Calculated properties

| Crystal | Space group | System | Functional | Remark | Result | experimental value |
|---|---|---|---|---|---|---|
| Au₂K | Imma, #74 | - | r2SCAN+SOC | - | N(E) within ~0.2 eV of EF 0.211 states/eV per atom | - |
| Al₃CuSb₂Te₂ | P4̄m2, #115 | - | PET-OMAD-S (machine-learned potential) | - | formation energy from the elements -0.20 eV per atom | - |
| Pt2Cu3Ni3 | Fmmm | - | PBEsol+SOC | - | N(E) within ~0.4 eV of EF 1.349 states/eV per atom; maximum atom-resolved spin moment 0.369 μ_B; largest orbital moment magnitude on any atom 0.035 μ_B | - |
| MoNiSi₃Zr | Amm2, #38 | - | MACE-MPA-0 (machine-learned potential) | - | formation energy from the elements -0.43 eV per atom | - |
| AgAsY | P6₃/mmc, #194 | - | PBEsol | - | cell volume per atom 20.4 Å³/atom | - |
| HfO₈Si₂Ti | C222, #21 | uniaxial strain ∥ [010]: -1.5% | r2SCAN+D3(BJ)-ATM | - | E_strain 1.683 meV atom⁻¹; uniaxial stress (+ tensile, − compressive) -3.385 GPa | - |
| wurtzite CdS | P63mc | -1% uniaxial strain along [1-100] | PBEsol | without LO-TO splitting | highest optical phonon frequency at Γ 297 1/cm | CdS (F-43m): highest zone-centre phonon = 246 cm⁻¹ (film, 4.1 nm, 100 K, in situ resonant Raman) |
| Ba₂F₂OSe₂V₂ | I4/mmm, #139 | - | BEEF-vdW | not the ground state | cell volume per atom 19.7 Å³/atom | - |
| Na4BaP2 | R-3m | - | PBEsol+D3(BJ) | - | cell volume per atom 23.5 Å³/atom | - |
| O1-NiO2 | P-3m1 | +3% shear strain between [11-20] and [0001] | MACE-MPA-0+D3(BJ) (machine-learned potential) | doubtful: it relaxed to a cell whose proportions differ from the given one's by over 8% | E_strain 1.565 meV atom⁻¹; shear component of the stress tensor 1.367 GPa | - |
| CdS₃Te₂Zn₄ | R3m, #160 | (112̄0)-plane biaxial strain: -1.5% | PET-OMAD-S (machine-learned potential) | - | minimum optical phonon frequency ω_min at the Γ point (imaginary modes negative) 23.06 1/cm | - |
| SiTa₅ | R3̄m, #166 | - | PBEsol | - | crystallographic density Dx 14.90 g cm⁻³; average nearest-neighbor distance 2.764 Å; a 5.320 Å; lattice constant c 12.73 Å; mean first-shell distance at the Ta site 2.942 Å | SiTa5 (hexagonal): density = 12.86 g/cm³ (theoretical density) |
| paramontroseite VO2 | Pnma | +1.2% biaxial strain in the (010) plane | SevenNet-0 (machine-learned potential) | without LO-TO splitting | highest optical phonon frequency at Γ 681 1/cm | unstrained VO2 (low-temperature phase, P21/c): highest zone-centre phonon = 710 cm⁻¹ (infrared-active, E perpendicular to a_m, infrared spectroscopy) |
| Au₃RhTi₄ | I4/mmm, #139 | - | PBEsol | - | cell volume per atom 15.6 Å³/atom | - |
| In₃Ru | P4₂/mnm, #136 | uniaxial strain ∥ [110]: +1.6% | r2SCAN | - | average lateral strain -0.480 % | - |
| MoTa₄W | P4/mmm, #123 | - | r2SCAN | - | N(E) within ~0.2 eV of EF 0.930 states/eV per atom | - |
| CaIrPd | Imma, #74 | - | r2SCAN | - | N(E) within ~0.2 eV of EF 0.516 states/eV per atom; free-carrier plasma energy averaged over all directions 4.520 eV; product of resistivity and electron mean free path, averaged over directions 14.37 10⁻¹⁶ Ω m² | - |
| B₂In₂P₃Sb | R3m, #160 | - | LDA | - | formation energy from the elements 0.13 eV per atom | - |
| CaRhSi | P4/nmm | - | PBEsol | - | calculated band-gap energy 0.00 eV | - |
| BaCuLiO₄Sr | Pmmm, #47 | - | SevenNet-l3i5 (machine-learned potential) | - | cell volume per atom 14.7 Å³/atom | - |
| β′-molybdic oxide | P2₁/c, #14 | +2% (001) biaxial strain, out-of-plane dimension fixed | CHGNet 0.3.0 (machine-learned potential) | doubtful | E_strain 5.058 meV atom⁻¹; average of the two in-plane principal stresses (tension taken as positive) 2.733 GPa | - |
| Cd₂Hg₃S₃Se₂ | Imm2, #44 | +2.4% (001) biaxial strain, out-of-plane dimension fixed | HSE06 | - | calculated minimum direct band gap 0.648 eV; E_strain 10.88 meV atom⁻¹; average of the two in-plane principal stresses (tension taken as positive) 2.542 GPa | - |
| In₂PSb | P3m1, #156 | - | r2SCAN | - | a 4.395 Å; lattice constant c 21.75 Å; crystallographic density Dx 5.235 g cm⁻³; average nearest-neighbor distance 2.659 Å | - |
| Ca2Ag3La | P4/mmm | on the lattice of Ca2Mg3La | HSEsol+SOC | - | calculated band-gap energy 0.00 eV | - |
| MoRu2Zn | Fm-3m | at 10 GPa | r2SCAN-L | - | calculated band-gap energy 0.00 eV | - |
| InNiSb | F-43m | - | r2SCAN | - | total EPC strength λ 0.239; electronic MFP λe (T = 300 K) 13.29 nm | - |
| Ag₂MgS₄Sn | P4̄2m, #111 | (001)-plane biaxial strain: -1% | HSE06 | - | calculated band-gap energy 1.68 eV | - |
| GeMg₂Rh₄Zr | P4/mmm, #123 | - | LDA | - | formation energy from the elements -0.74 eV per atom | - |
| 2H-barium nickel trioxide | - | (101̄0)-plane biaxial strain: +1.5% | vdW-DF-C09 | - | E_strain 4.300 meV atom⁻¹; average of the two in-plane principal stresses (tension taken as positive) 3.433 GPa | - |
| AlGaN₂ | C2/m, #12 | - | HSE06+BSE | - | refractive index at 589 nm including excitonic effects 2.359 | - |
| CdS₂SeTeZn₃ | Pmm2, #25 | - | PBEsol | without LO-TO splitting | highest optical phonon frequency at Γ 304 1/cm | - |
| S₂Se₆Te₂Ti₅ | P3m1, #156 | +2% (0001) biaxial strain, out-of-plane dimension fixed | rVV10 | - | N(E) within ~0.4 eV of EF 0.516 states/eV per atom; E_strain 7.277 meV atom⁻¹; average of the two in-plane principal stresses (tension taken as positive) 2.397 GPa | - |